Simulation summary

| compound | space group | method | remark | enthalpy of formation [eV atom⁻¹] | measured |
|---|---|---|---|---|---|
| hexagonal tantalum phosphide | P$\bar{6}$m2, no. 187 | DFT-LDA | - | -1.04 | - |
| tetragonal Hf$_2$Rh | I4/mcm, no. 140 | revTPSS | doubtful: it includes the strain energy of another functional's geometry | -0.55 | Hf2Rh (Fd-3m): formation enthalpy = -201 kJ/mol (give or take 0.016) |